DFT results

Compound; Symmetry; System; Theory; Remark; Result; measured
GaAl2InO6; R3; +0.75% shear strain between [1-100] and [0001]; PET-OMat-S (machine-learned potential); -; "E(ε) − E(0) 0.143 meV/atom; shear component of the stress tensor 0.612 GPa"; -
In2PAs; P-4m2; -; GFN1-xTB (tight binding); -; lowest zone-center optical phonon frequency (negative if imaginary) 33.36 1/cm; -
SrAl2HfO6; R32; at p = 4 GPa; PBEsol; -; volume per atom 9.9 A^3/atom; -
La4MnOS6; P6_3mc; -; PBE; not the ground state; ΔHf -2.13 eV/atom; -
In3GaSe2S2; P3m1; +1.5% biaxial strain in the (0001) plane; LDA; -; volume per atom 25.8 A^3/atom; -
In2NSb; P-4m2; -; MACE-MPA-0 (machine-learned potential); doubtful: it relaxed to a cell whose proportions differ from the given one's by over 8%; lowest zone-center optical phonon frequency (negative if imaginary) 57.81 1/cm; -
MnBi2Se4; C2/m; (001) in-plane biaxial strain of -1%; PBEsol; -; "unit-cell edge length a 12.93 angstrom; cell parameter along the b axis 3.981 angstrom; lattice parameter c 15.14 angstrom; mass density 7.420 g/cm³; mean NN distance 2.681 angstrom; shortest Mn–neighbor distance in the first coordination shell 2.544 angstrom"; MnBi2Se4 (C2/m): a = 13.319, b = 4.07, c = 15.179 Å (powder, X-ray diffraction, on the paper's own axes)
WGeSiO6; P2; -; CHGNet 0.3.0 (machine-learned potential); doubtful: it relaxed to a cell whose proportions differ from the given one's by over 8%; volume per atom 17.6 A^3/atom; -